{"compound": "LaWN3 (lanthanum tungsten nitride)", "space_group": "P4/mbm, tetragonal", "method": "HSE06 hybrid DFT", "calculated E_gap [eV]": 0.00, "experimental value": "LaWN3 (R3c): band gap 1.2 eV (powder)"}